Computed values

Formula & Symmetry & Case & Method & Remark & Result & expt. \\
\hline
Cd$_2$STe & R3m & neutral point defect $\mathrm{V_{Cd}}$ (next to 1 S and 3 Te), 28-atom supercell, referenced to the pure elements & DFT-PBEsol & - & formation enthalpy 1.98 eV & - \\
Ni$_{8}$Al$_{4}$BiSb$_{3}$ & Cm & - & PET-OMat-S (machine-learned potential) & - & V/N 15.1 Å³/atom & - \\
AlGaInP$_3$ & P3m1 & neutral point defect $\mathrm{Al_{i}}$, 24-atom supercell, referenced to the pure elements & PBE+D3(BJ) & doubtful: it includes the strain energy of another functional's geometry & formation enthalpy 3.00 eV & - \\
anatase-type ZrO2 & I41/amd & (001) surface, 13.5 Å film & HSE06@PBE & - & calculated minimum direct energy gap 5.209 eV & bulk ZrO2 (monoclinic, P21/c): smallest direct gap = 5.3 eV (electron energy loss spectroscopy) \\